Formula  Symmetry  System  Theory  Remark  Result  experiment
calcium iridium nickel silicide (CaIrNiSi2)  I-4m2  -  DFT-r2SCAN  without LO-TO splitting  highest phonon wavenumber at q = 0 (without LO–TO splitting) 394 cm-1  -
LiHgBiF6  P3  -0.5% uniaxial strain along [0001]  DFT-r2SCAN  -  ⟨ε⊥⟩ 0.210 %  -
indium gallium aluminum arsenide (InGaAlAs3)  Cc  fixed InGaAlP3 cell  PBE0  -  theoretical lowest direct band-gap energy E_dir 2.818 eV  -
intermetallic ZrIrAuIn  F-43m  -  DFT-r2SCAN  -  softest optical mode frequency at q = 0 (negative if unstable) 44.80 cm-1  -
intermetallic TaCo2Al  P4/mmm  -  PET-OMat-S (machine-learned potential)  -  Voigt–Reuss–Hill shear modulus 80.90 GPa; Young's modulus (Voigt–Reuss–Hill average) 212.6 GPa; elastic tensor component C11 276.5 GPa; elastic tensor component C12 136.3 GPa; elastic tensor component C13 152.3 GPa; elastic tensor component C33 281.1 GPa  -
HgSTe3Zn3  Amm2  -  r²SCAN+rVV10  -  hole conductivity effective mass (directional harmonic mean) 0.171 mₑ  -
LaLu3Se4F4  Imm2  -  DD-PBE0+SOC  -  theoretical lowest direct band-gap energy E_dir 2.780 eV  -
K2NaSc3Se6  Cm  -  DFT-PBEsol  doubtful  hole conductivity effective mass (directional harmonic mean) 0.412 mₑ  -
SiIn  Amm2  -  DFT (LDA)  doubtful: it includes the strain energy of another functional's geometry  enthalpy of formation 0.28 eV atom⁻¹  -
hafnium vanadium nitride (Hf3VN4)  Pmm2  -  DFT-r2SCAN  -  V/N 10.9 Å³ per atom  -
sodium hydrosulfide  I4/m  -2.4% equibiaxial strain in (001)  DFT-r2SCAN  -  V/N 16.6 Å³ per atom  -
Al5AsBi2Sb2  R3m  -  DFT-HSE06  -  me* 0.10 mₑ  -
wolframite-type indium tantalate  -  -  DFT (LDA)  -  theoretical lowest direct band-gap energy E_dir 3.758 eV  -
silver indium fluoride (Ag5InF8)  I-4  -  DFT-PBEsol  -  enthalpy of formation -1.32 eV atom⁻¹  -
N2SZr2  P-3m1  -1.6% uniaxial strain parallel to [0001]  M06-2X  -  theoretical E_gap 4.01 eV  N2SZr2 (P63/mmc): optical gap = 2.9 eV (film, nanostructure, 99 nm, ellipsometry)
intermetallic Ta2WMo  F-43m  -  EAM (force field)  -  V/N 16.7 Å³ per atom  -